Simulation summary

| Compound | Symmetry | System | Theory | Remark | Result | experiment |
|---|---|---|---|---|---|---|
| dissociative electron capture by gaseous SiFBrI to give SiFBr + I⁻ | - | - | CCSD(T)//ωB97X-D3(BJ) | not checked against measurements | minimum energy thermochemically required for the reaction at 0 K -1.71 eV | - |
| amorphous HfO2 with 6.7 OH per nm² | - | reaction O-H* + Hf(OtBu)4 → O-Hf(OtBu)3* + tBuOH (Hf(OtBu)4 = tetrakis(tert-butoxo)hafnium) at a full inhibitor layer of (dimethylamino)trimethylsilane (bound by SiMe3(NMe2) + H* → SiC3H9* + C2H7N; 2.5 per nm²), less one molecule per cell,, 1.19 nm² cell, gas at 10 Pa | transition-state theory on HSE06-D3(BJ)//r²SCAN+rVV10 | not checked against measurements; crowded by its periodic images; one patch of a glass that a learned potential made; with estimated vibrations | log10(net TOF / s⁻¹) at 150 °C, without competing reactions -9.2; log10(net TOF / s⁻¹) at 250 °C, without competing reactions -8.7; log10(net TOF / s⁻¹) at 350 °C, without competing reactions -8.4 | - |
| third transition state in the aqueous cleavage of the Si-Si bond of SiH-Si under the dimer of a nine-atom cage cut from Si(100) and capped with H (a cluster model of silicon) by OH⁻ | - | 3 further explicit waters, etchant at 1 mol/L, associative path; at this point: H transfer | B3LYP-D4/C-PCM | - | Si(central)–Si(leaving) bond length 3.913 angstrom; unsigned wavenumber of the imaginary mode 990 cm-1 | - |
| zincblende gallium phosphide | F-43m, cubic | P-site B, charge state -2, free-carrier scattering neglected, defect concentration 1 × 10²⁰ cm⁻³ | PBEsol (partly with r²SCAN force constants) + T-matrix and Boltzmann transport | the same calculation in r2SCAN missed its lab check on dopants that give free carriers | mean phonon-defect scattering rate at 0.5 THz (mass perturbation only) 0.00091 ns⁻¹; mean phonon-defect scattering rate at 1 THz (mass perturbation only) 0.015 ns⁻¹; mean phonon-defect scattering rate at 1.5 THz (mass perturbation only) 0.089 ns⁻¹; mean phonon-defect scattering rate at 2 THz (mass perturbation only) 0.38 ns⁻¹; mean phonon-defect scattering rate at 3 THz (mass perturbation only) 3.7 ns⁻¹ | - |
| anatase titanium dioxide | - | O-site As | r²SCAN with HSE06 band edges | an unsure finite-size correction; the host's gap is unsure; this method missed its lab check | (+7/+5) transition level above the valence band 1.95 eV; (+7/+5) transition level below the conduction band 1.68 eV | - |
| decomposition of chemisorbed or physisorbed Al(CH2CHCH2)I to surface-bound Al(CH2CHCH2) and I on Al/Ir-terminated IrAl(110) | - | - | r²SCAN+rVV10//rev-vdW-DF2 | the same calculation in rev-vdW-DF2 missed its lab check; DFT didn't follow the whole path | activation energy (Ea) relative to the adsorbed reactant state 0.67 eV | - |
| A15 trimolybdenum silicide | Pm-3n, cubic | - | r2SCAN | - | a 4.8839 angstrom | a = 4.89 Å |
| free pair of neutral phosphorus and chromium atoms | - | lowest-energy state found, zero impact parameter, as a function of c.m. collision energy | scalar-relativistic MP2 | not checked against measurements | minimum interatomic separation R_min in a collision at 3000 eV 0.2985 angstrom | - |